Calculated properties

| compound | space group | case | lab value | method | remark | result |
|---|---|---|---|---|---|---|
| CrAu2 | I4/mmm | +2.4% uniaxial strain along [001] | - | PBEsol+DMFT | - | largest long-lived d-shell local moment in the paramagnetic state 4.269 μ_B; max. instantaneous d moment 4.365 μ_B |
| ReSTe | F-43m | +3% axial strain in the [110] direction | - | PBEsol | - | total energy per atom referenced to zero strain 6.153 meV atom⁻¹; longitudinal stress in uniaxial tension (+) or compression (−) 3.011 GPa |
| ordered In0.4Ga0.6P | Imm2 | (100)-plane biaxial strain: +1.6% | In0.4Ga0.6P (alloy, F-43m): band gap 1.85 eV (approximate, 30-35 nm film made by In ion implantation into GaP(111) and annealing) | mBEEF | - | calculated bandgap 1.3 eV |
| AuCuIn2Bi4 | P3m1 | (0001)-plane biaxial strain: +1% | - | r²SCAN | - | DOS near EF (about ±0.2 eV) 0.484 states/eV per atom; total energy per atom referenced to zero strain 1.034 meV atom⁻¹; mean in-plane normal stress in the tension-positive convention 0.625 GPa |
| Ta4Cr2C3 | P3m1 | - | - | r²SCAN | - | atomic volume 12 Å³ per atom |
| LaNiO2 | P4/mmm | +2.4% uniaxial strain along [001] | - | r²SCAN | - | atomic volume 13 Å³ per atom |
| TiTaCo6 | Fm-3m | - | - | vdW-DF2 | - | atomic volume 12 Å³ per atom |
| InWN3 | Pmc2_1 | - | - | r²SCANh | - | E_onset (α = 10 μm⁻¹) 2.498 eV; reflectance (589 nm) 35.22 %; refractive index n (λ = 589 nm) 3.908; Im(ñ) at 589 nm 0.204; refractive index n (λ = 193 nm) 2.182; Im(ñ) at 193 nm 1.700 |
| C10H8BrN3O2 | P2_1/m | (001)-plane biaxial strain: -2% | unstrained C10H8BrN3O2 (P21/m): volume 11.20 Å³/atom (250 K, diffraction) | r²SCAN+D3(BJ) | - | atomic volume 10 Å³ per atom |
| Sc8Cd3Ag | C2/m | shear strain of +3.38% between the [010] and [100] directions | - | r²SCAN | - | calculated bandgap 0.0 eV |
| Pb5SnTe6 | C2/m | - | - | GFN1-xTB (tight binding) | - | arithmetic mean of the Voigt and Reuss shear moduli 52.04 GPa; Young's modulus (Voigt–Reuss–Hill average) 132.6 GPa; νH 0.274; polycrystalline longitudinal sound velocity 4.282 km s⁻¹; transverse elastic wave velocity in the polycrystal 2.391 km s⁻¹; Debye temperature from elastic constants 257.4 K |
| Sc3WHf3N8 | R-3m | - | - | PBEsol | - | theoretical density 9.186 g/cm3; avg. NN distance rNN 2.155 Å; a 6.263 Å; lattice parameter c 15.42 Å; average nearest-neighbor distance at the 6-coordinate W site 2.087 Å |
| Ba2Fe2OSe2H2 | I4/mmm | - | - | OFR2 | - | DOS near EF (about ±0.2 eV) 0.337 states/eV per atom; spin polarization ratio near the Fermi energy -59.31 %; maximum site-projected spin moment 3.456 μ_B |
| Pb4Si7C | P3m1 | - | - | HSE06 | - | atomic volume 24 Å³ per atom |
| calcium peroxide (CaO2) | I4_1/amd | - | CaO2 (I4/mmm): formation enthalpy -157.5 kcal/mol | r²SCAN | - | enthalpy of formation -1.3 eV atom⁻¹ |
| SnGeSi10 | P3m1 | - | - | PBEsol | - | bulk modulus K 84 GPa |
| Mn2IrCo2PdAl2 | Imma | - | - | SevenNet-l3i5 (machine-learned potential) | - | atomic volume 13 Å³ per atom |
| Mg2SiTe4 | I-42m | - | - | r²SCAN | - | enthalpy of formation -0.6 eV atom⁻¹ |
| InSnCrH6 | P-6m2 | - | - | HSE06 | doubtful: it includes the strain energy of another functional's geometry | enthalpy of formation 0.4 eV atom⁻¹ |
| MnHg3Se4 | P-43m | +1% biaxial strain in the (111) plane, other dimensions held | - | r²SCAN+rVV10 | - | DOS near EF (about ±0.2 eV) 0.037 states/eV per atom; spin polarization ratio near the Fermi energy 87.43 %; maximum site-projected spin moment 4.376 μ_B; total energy per atom referenced to zero strain 2.063 meV atom⁻¹; mean in-plane normal stress in the tension-positive convention 1.185 GPa |
| ordered In0.75Ga0.25Te0.5Se0.5 | R3m | (0001)-plane biaxial strain: -2.4% | - | PET-OMat-S+D3(BJ) (machine-learned potential) | - | total energy per atom referenced to zero strain 8.385 meV atom⁻¹; mean in-plane normal stress in the tension-positive convention -1.884 GPa |
| TiSn4S10 | P-3m1 | - | - | HSE06 | - | calculated direct band gap 1.516 eV |
| rubidium germanium chloride (RbGeCl3) | Pmn2_1 | - | RbGeCl3 (P21/m): optical gap 3.9 eV (powder, UV-visible absorption edge) | M05 | - | calculated bandgap 5.2 eV |
| lithium tetrachlorogallate (LiGaCl4) | I-4 | - | - | PET-MAD-S 1.6 (machine-learned potential) | - | atomic volume 27 Å³ per atom |
| ZnCdTeSe | P4/mmm | - | - | HSE06 | - | DOS near EF (about ±0.2 eV) 0.214 states/eV per atom; mean carrier speed at the Fermi energy 5.318 10⁵ m/s |
| Ti3Fe2Pd | P4/mmm | (001)-plane biaxial strain: +2% | - | PBEsol | - | atomic volume 14 Å³ per atom |
| Cu2ZnPbS2Se2 | P1 | - | - | PBEsol | - | enthalpy of formation -0.3 eV atom⁻¹ |
| V2WRu3Si3 | Amm2 | - | - | PET-OMat-S (machine-learned potential) | - | enthalpy of formation -0.4 eV atom⁻¹ |
| Pt2PdTeSe5 | Cm | - | - | MACE-MPA-0 (machine-learned potential) | doubtful: it relaxed to a cell whose proportions differ from the given one's by over 8% | enthalpy of formation -0.4 eV atom⁻¹ |
| NbIr | P4/mmm | (100)-plane biaxial strain: -1.6% | - | PET-MAD-S 1.6 (machine-learned potential) | - | total energy per atom referenced to zero strain 9.044 meV atom⁻¹; mean in-plane normal stress in the tension-positive convention -5.716 GPa |
| In4BP2Sb3 | C2 | - | - | PBEsol | - | average nearest-neighbor distance at the 6-coordinate B site 2.672 Å |
| C11H7N | P2_1 | at a pressure of 6 GPa | - | HSE06+D3 | - | longest N bond length in the first coordination shell 1.155 Å; volumetric strain -22.68 % |